Compound; Space group; Case; Method; Remark; Result; experimental value
Y3Ag3Ga8; Immm; (123) surface; r2SCAN; -; work function 4.2 eV; -
Zn3WN4; Pmn21; -; r2SCAN; -; "ρ 7.41 g cm⁻³; E_hull (compound itself excluded from the hull) -187 meV atom⁻¹; cohesive energy (E_coh) 4.35 eV per atom"; -
orthorhombic Sc3SbTe2(100) surface; #71; -; r2SCAN; on the ScTe side of (100), with the saddle 0.22 eV below the gas; DFT-r2SCAN reaction barrier for H2 dissociation starting from the free molecule and clean surface 0 eV; -
rhombohedral BiSb3Te6; #166; -; r2SCAN+rVV10; -; K_0 30 GPa; Bi0.5Sb1.5Te3 (alloy, R-3m): bulk modulus = 43.7 GPa (initial sample before powdering, 4 mass% excess Te, ultrasonic)
beta-tellurium trioxide; -; -; HSE06; -; volume 12 Å³ per atom; volume = 11.35 Å³/atom (diffraction)
monoclinic CuGa15Bi8P8(20-3) surface; #5; -; r2SCAN+rVV10; -; specific surface energy 0.7 J/m²; -
triclinic Cr7(PO4)6; #2; -; r2SCAN+U; -; net magnetic moment μ 0.0 Bohr magnetons per atom; -
orthorhombic WNi2; #71; C_i; r2SCAN; -; "C binding energy (one added atom) -1.09 eV; ΔV_rel(C_i) 6.8 Å³; change in total cell magnetisation on addition of one carbon atom 0.00 Bohr magnetons"; -
orthorhombic Zr3RuO; #63; P_i; r2SCAN; with one O atom pushed out of its site, with the framework broken; P binding energy (one added atom) 0.41 eV; -
cristobalite-like germanium diselenide; #122; -; HSE06; -; "calculated minimum direct band gap 2.72 eV; calculated band gap with SOC 2.31 eV"; "GeSe2 (P21/c): band gap = 2.5 eV (crystalline); GeSe2 (amorphous): optical gap = 2.24 eV (298 K, approximate)"
ScMoO4; P2/c; -; r2SCAN+U; -; "ρ 5.04 g cm⁻³; E_hull (compound itself excluded from the hull) 30 meV atom⁻¹"; -
orthorhombic Ti3Rh5; #55; -; r2SCAN; -; net magnetic moment μ 0.0 Bohr magnetons per atom; -
tetragonal Sc5Sb4S; #139; -; r2SCAN; -; net magnetic moment μ 0.0 Bohr magnetons per atom; -
triclinic RbBa7W8O32(112) surface; #1; -; r2SCAN; -; specific surface energy 0.5 J/m²; -
monoclinic Gd3BiO3(100) surface; #12; -; r2SCAN; -; specific surface energy 0.7 J/m²; -
monoclinic rubidium tetraperoxomolybdate(VI) (Rb2Mo(O2)4); #14; -; r2SCAN+rVV10; -; K_0 28 GPa; -
rocksalt lead telluride; -; -; HSE06; -; calculated energy gap 1.1 eV; band gap = 0.32 eV (rock salt, 300 K, earlier experiment)
orthorhombic LaAu3Sn2; #71; -; r2SCAN; -; ΔE_f -0.5 eV per atom; -
monoclinic Cu2HgGeTe3Se(001) surface; #8; -; RPBE; relaxed again to a volume 10% larger than its try's; E_ads(H) from RPBE 0.80 eV; -
rhombohedral Sc3Hf5N8; #166; -; r2SCAN; -; "ρ 10.30 g cm⁻³; E_hull (compound itself excluded from the hull) 1 meV atom⁻¹; cohesive energy (E_coh) 7.20 eV per atom; total density of states (TDOS) at E_F 0.23 per eV per atom"; -
trigonal Ti2NbO6; #162; -; r2SCAN; -; volume 11 Å³ per atom; -
tetragonal Ag5Au4; #139; -; r2SCAN; -; volume 17 Å³ per atom; -
monoclinic lithium azide (LiN3); #12; -; r2SCAN+rVV10; -; "smallest vertical gap to the next band up among states near the conduction band edge 0.80 eV; m*_e along the lightest axis 0.59 m_0; largest principal value of the conduction-band effective mass tensor 6.51 m_0; energy separation between the CBM and the opposite-spin conduction band edge 0.00 eV; energy separation to the next conduction band at the CBM 2.28 eV; minimum splitting between the top two valence bands near the VBM 0.16 eV"; -
tetragonal NbRh; #123; -; r2SCAN; -; K_0 237 GPa; -